When monoclinic CCl4 in #15 (external pressure of 8 GPa) is calculated with r2SCAN+D3(BJ), the mean atomic volume is 17.8 Å3/atom.
We ran rev-vdW-DF2 on trigonal H2Ca2O3 in #164 (uniaxially strained by -1.6% along [11-20]) and found that its electron effective mass is 0.52 m_0.
We ran DFT-PBEsol on rhombohedral ZnSiN2 in #166 and found that its mean atomic volume is 12.3 Å3/atom.
We ran DFT (r2SCAN) on TiAu6Sn in C2/m and found that its length of lattice vector a is 9.107 Å, its unit cell dimension b is 4.182 Å, its lattice parameter c is 8.433 Å, its density is 15.54 g/cc, its mean nearest-neighbour distance is 2.859 Å and its cell angle beta (conventional cell) is 116.2 degrees.
We ran DD-PBE0 on monoclinic C5FeO5 in #15 (external pressure of 0.5 GPa) and found that its computed Eg^dir is 6.739 eV.
When tetragonal WC in #129 (+0.75% (100) biaxial strain) is calculated with MN15-L, the D(E) averaged from about 0.2 eV below to about 0.2 eV above EF is 0.463 states/eV per atom and the average Fermi velocity is 7.409 10⁵ m/s.
Experiment gives unstrained Ca2SnO4 (Pbam) a volume of 13.02 Å³/atom (diffraction). When Ca2SnO4 in Pbam (+3% biaxial strain in the (010) plane) is calculated with DFT (r2SCAN), the mean atomic volume is 13.5 Å3/atom.
We ran rev-vdW-DF2 on GeSbF5 in P1 and found that its heat of formation is -2.25 eV per atom.